Compound, Symmetry, System, Theory, Remark, Result, lab value
SrAl4, I4/mmm, +3% uniaxial strain along [001], DFT-PBE, -, lowest optical phonon at the zone centre (negative if imaginary) 75.56 cm⁻¹, -
hexagonal manganese monotelluride (MnTe), P6₃/mmc, biaxially strained by +1% in the (11-20) plane, WC, -, net moment 0.0 μB/atom, -
β-erbium dihydride, Fm-3m, -, SevenNet-l3i5 (machine-learned potential), -, volume 11 Å³/atom, volume 11.20 Å³/atom (diffraction)
rhombohedral ordered Mg₀.₅Zn₀.₅O, R3m, -, PBE+D3(BJ), -, volume 12 Å³/atom, -
hexagonal ordered TiSi₀.₅Ge₀.₅, P-6m2, biaxially strained by +1% in the (11-20) plane, DFT-PBEsol, -, lattice constant a 3.488 Å; lattice constant c 6.531 Å; density 4.807 g/cm³; mean distance to the nearest neighbour 2.569 Å; shortest distance from Ti to its first shell of neighbours 2.557 Å; longest distance from Ti to its first shell of neighbours 2.607 Å, -
SnPt2S6, P-3m1, -, r2SCAN+rVV10, -, volume 20 Å³/atom, -
orthorhombic Ca₄Co₁₃B₄, Cmmm, -, DFT-PBE, -, volume 14 Å³/atom, -
rhombohedral RbLi₆BiO₆, R-3m, -, revPBE+D3(BJ), -, hole mass (harmonic mean over directions) 1.741 m_e, -
cubic ordered Ta₀.₇₅Nb₀.₂₅C, Pm-3m, -, DFT-r2SCAN, -, density of states at the Fermi level 0.336 states/eV per atom, -
TaIrO4, P21/c, -, DFT-PBEsol, doubtful: the gap is so narrow that the bands may be inverted, mean electron mass 0.98 m_e, -
CdInAlTe4, -, sheet, HSE06@PBE, -, calculated smallest direct gap 0.974 eV, -
ScTaO4, Pnc2, -, DFT-PBEsol, -, energy of formation -3.2 eV/atom, -
FeSe, P63mc, -, DFT-PBE, not the ground state, Poisson's ratio (Hill average) 0.378; longitudinal speed of sound in a polycrystal 3.276 km/s; transverse speed of sound in a polycrystal 1.454 km/s; elastic Debye temperature 174.2 K, "FeSe (P4/nmm): Debye temperature 223 K (in the orthorhombic phase below about 90 K, from the low-temperature heat capacity, on a single crystal)"
Mg3As2, Pn-3m, -, DFT-PBE, -, volume 24 Å³/atom, volume 22.70 Å³/atom (diffraction)
orthorhombic NaCdSb, Pnma, biaxially strained by +1.6% in the (001) plane, DFT-PBEsol, -, lattice constant a 8.054 Å; lattice constant b 4.811 Å; lattice constant c 8.311 Å; density 5.304 g/cm³; mean distance to the nearest neighbour 2.977 Å; shortest distance from Cd to its first shell of neighbours 2.854 Å, -
CaMg2Bi2, P-3m1, -, DFT-r2SCAN, -, lowest optical phonon at the zone centre (negative if imaginary) 58.64 cm⁻¹, -
HgPBr, Cm, +0.75% biaxial strain in the (001) plane, PBE+D3(BJ), -, lattice constant a 7.682 Å; lattice constant b 4.415 Å; lattice constant c 5.731 Å; density 5.968 g/cm³; mean distance to the nearest neighbour 2.392 Å; shortest distance from Hg to its first shell of neighbours 2.564 Å, -
orthorhombic TiNbSi₄, F222, biaxially strained by -1.2% in the (010) plane, PET-OMat-S (machine-learned potential), -, volume 14 Å³/atom, -
monoclinic ordered W₀.₅Mo₀.₅S₁.₅Se₀.₅, Cm, +1.5% biaxial (100) strain at constant perpendicular cell length, DFT-PBE, -, hole mass (harmonic mean over directions) 0.740 m_e, -
monoclinic hafnium dioxide, P2₁/c, -, DFT-PBE, -, energy of formation -3.5 eV/atom, "formation enthalpy -1117.6 kJ/mol (monoclinic, 298 K, combustion calorimetry)"
L21 TiCo₂Sn, -, -, DFT-PBE, -, bulk modulus 166 GPa, -
TaWS4, P-6m2, -, PBE+D3(BJ), -, volume 18 Å³/atom, -
hexagonal WTaSe₄, P-6m2, -, rev-vdW-DF2, -, density 8.829 g/cm³; mean distance to the nearest neighbour 2.575 Å; lattice constant a 3.376 Å; lattice constant c 12.97 Å; mean distance from the Ta site to its 6 nearest neighbours 2.591 Å, "W0.50Ta0.50Se2 (alloy, CdCl2 type, R-3m): density 8.999 g/cm³ (powder, X-ray density)"
trigonal ordered Si₀.₅Ge₀.₅, P-3m1, -, GFN1-xTB (tight binding), -, bulk modulus 78 GPa, -
half-Heusler MgCuSb, F-43m, +1.5% biaxial strain in the (001) plane, AM05, -, lowest optical phonon at the zone centre (negative if imaginary) 161.1 cm⁻¹, -
monoclinic ordered ThPSe₀.₅S₀.₅, P2₁/m, -, optB86b-vdW, -, density of states within about 0.4 eV of the Fermi level 0.257 states/eV per atom, -
rhombohedral RbBe₂BO₃F₂, R32, -, DFT-PBE, -, volume 13 Å³/atom, "volume 12.53 Å³/atom (293 K, diffraction)"
monoclinic TaPtS₂Se₂, C2/m, -, DFT (LDA), -, volume 20 Å³/atom, -
trigonal tritin tetranitride (Sn₃N₄), P31c, -, DFT-PBE, -, calculated band gap 0.1 eV, "Sn3N4 (γ, spinel, Fd-3m): band gap 1.55 eV"
tetragonal ScNbC₂, P4/mmm, -, DFT-r2SCAN, -, volume 12 Å³/atom, -
orthorhombic TaSbO₅, Pmma, -, DFT-PBEsol, -, lattice constant a 3.892 Å; lattice constant b 3.833 Å; lattice constant c 12.88 Å; density 6.615 g/cm³; mean distance to the nearest neighbour 1.936 Å, -
SrRuO2S, P4/mmm, -, WC, doubtful, net moment 0.1 μB/atom, -